the L12 Ir₃Nb (111) surface (6.8 Å thick film) was studied in PW91 (remark: doubtful: it includes the strain energy of another functional's geometry), where its surface energy σ equals 2.85 J m⁻². Within PBE+D2, a 2D sheet of GeS₂ (germanium disulphide) (space group P4₂/nmc, tetragonal) (4L) is found to have an ionization potential (IP) of 5.63 eV. Within rev-vdW-DF2, a 2D sheet of orthorhombic germanium(II) sulfide (4L) (remark: doubtful) is found to have a cleavage energy Ecl of 0.50 J m⁻². Within PBE, the In₂Ni (101) surface (space group I4/mcm, tetragonal) (10.5 Å thick film) is found to have an avg. NN distance rNN of 2.649 Å, a slab thickness between the outermost nuclei of 9.191 Å and a smallest interatomic separation of 2.584 Å. Within PBE, PtW (space group P4/mmm, tetragonal) is found to have a N(E) within ~0.4 eV of EF of 0.766 states/eV per atom. A 2D sheet of Br₆CdGe (space group R3, rhombohedral) (1 layer thick) was studied in r2SCAN+D3(BJ), where its ionization potential (IP) equals 7.29 eV. Within PET-OMat-S (machine-learned potential), Al-site Sn (next to 8 Al and 4 Cu) in Al₃Cu (space group C2/m, monoclinic) (substitution level 1/27) is found to have a ΔE_sub of 0.77 eV. Zr2SnGeSi2N8 (space group Pm) was studied in PBEsol, where its average distance d_avg from Sn to the 4 nearest atoms equals 2.030 Å and its average distance d_avg from Zr to the 4 nearest atoms equals 2.041 Å. Within r2SCAN+D3(BJ), MoS₆TiW (space group P3m1, trigonal) is found to have a N(E) within ~0.4 eV of EF of 0.184 states/eV per atom. Within revTPSS, a neutral S interstitial in SrS2 (space group I4/mcm) (24-atom cell) is found to have a calculated width of the largest electronic gap close to EF of 1.524 eV and a calculated energy gap between occupied and unoccupied states of 1.524 eV. As measured, SrS2 (C2/c) has a band gap of 2.47 eV (nanostructure, diffuse reflectance). MnP-type MoAs (space group Pnma) was studied in PBE, where its calculated energy gap equals 0.00 eV. A neutral O vacancy (next to 3 Cd and 1 Zn) in MgCd3Zn4O8 (space group P3m1) (32-atom cell) was studied in PBE+D3(BJ), where its calculated width of the largest electronic gap close to EF equals 0.694 eV and its calculated energy gap between occupied and unoccupied states equals 0.694 eV. TaNb (space group Pm-3m) was studied in PBEsol, where its average volume per atom equals 17.6 A^3/atom. Hf2TiMoSi4 (space group Pm) was studied in TPSS, where its N(E) within ~0.4 eV of EF equals 0.541 states/eV per atom. the ordered Hf₀.₅Zr₀.₅O₂ (010) surface (space group P2₁/m, monoclinic) (3.6 Å thick film) was studied in LDA, where its ionization potential (IP) equals 6.51 eV. Within PBE+D3(BJ), the (11-20) surface of MgZnO2 (space group R-3m) (6.1 Å film) is found to have a conduction band minimum below the vacuum level of 3.89 eV. Neutral antisite Al on the S sublattice in ordered AlSe₀.₅S₀.₅ (space group P6̄m2, hexagonal) (72-atom supercell) was studied in HSE06, where its calculated width of the largest electronic gap close to EF equals 0.539 eV, its calculated energy gap between occupied and unoccupied states equals 0.412 eV, its total spin moment ms of the cell equals 1 μ_B and its maximum site-projected spin moment equals 0.057 μ_B. Within PBEsol, a neutral Cl vacancy in rock-salt CsCl (space group Fm-3m) (32-atom cell) is found to have a mean radial shift ⟨Δr⟩ of the defect's first neighbours (negative if inward) of 0.033 Å and a greatest distance moved by any host atom of 0.033 Å. Within PBE, a (111) slab of Ru (elemental ruthenium) (space group Fm3̄m, cubic) (8.8 Å thick film) is found to have a N(E) within ~0.2 eV of EF of 1.710 states/eV per atom. the PtTe (112̄0) surface (space group R3̄m, rhombohedral) (4.0 Å thick film) was studied in SevenNet-l3i5 (machine-learned potential), where its surface energy σ equals 0.78 J m⁻². A 2D sheet of ordered WSe₀.₅Te₁.₅ (space group C2/m, monoclinic) (2L) was studied in PBEsol, where its mh* (harmonic average over directions) equals 0.409 m₀. the CsCl-type ruthenium monoaluminide (110) surface (10.5 Å thick film) was studied in PBEsol, where its work function Φ equals 4.81 eV. A (100) slab of SrI₂ (strontium diiodide) (space group Pnma, orthorhombic) (18.9 Å thick film) was studied in PBE+D4, where its conduction band minimum below the vacuum level equals 2.40 eV. Neutral O at an interstitial site in rock-salt tantalum(IV) carbide (space group Fm3̄m, cubic) (32-atom supercell) was studied in PBE, where its greatest distance moved by any host atom equals 0.359 Å. the HgMgSeTe (112̄0) surface (space group R3m, rhombohedral) (11.1 Å thick film) was studied in PBEsol, where its avg. NN distance rNN equals 2.654 Å, its slab thickness between the outermost nuclei equals 9.876 Å and its smallest interatomic separation equals 2.525 Å. ordered Sn₀.₃₇₅Si₀.₁₂₅Ge₀.₅ (space group Amm2, orthorhombic) was studied in GFN1-xTB (tight binding) (remark: doubtful: it relaxed to a cell whose proportions differ from the given one's by over 8%), where its average volume per atom equals 19.5 A^3/atom. Within LDA, a sheet of I-Cu2WS4 (space group I-42m) (1 layer) is found to have an ionization potential (IP) of 5.83 eV. Within PBEsol, the α-cobalt metal (0001) surface (space group P6₃/mmc, hexagonal) (15.8 Å thick film) is found to have a surface energy σ of 2.53 J m⁻². In the lab, Co (β (HCP), P63/mmc) shows a mean surface energy of 2.1 J/m². Within PBE, the Al₄As₃GaSb₂ (112̄0) surface (space group R3m, rhombohedral) (6.3 Å thick film) is found to have a surface energy σ of 0.60 J m⁻². The (11-20) surface of ZnGeN2 (space group R3m) (8.1 Å film) was studied in LDA, where its calculated smallest direct gap equals 0.412 eV. As measured, bulk ZnGeN2 (Pna21) has a band gap of 3.4 eV (photoluminescence). the AlNZr₂ MAX phase (101̄0) surface (14.0 Å thick film) was studied in PBEsol, where its avg. NN distance rNN equals 2.389 Å, its slab thickness between the outermost nuclei equals 12.52 Å and its smallest interatomic separation equals 2.181 Å. The (110) surface of TiPtSi (space group F-43m) (4.2 Å film) was studied in PBE, where its work function Φ equals 4.11 eV.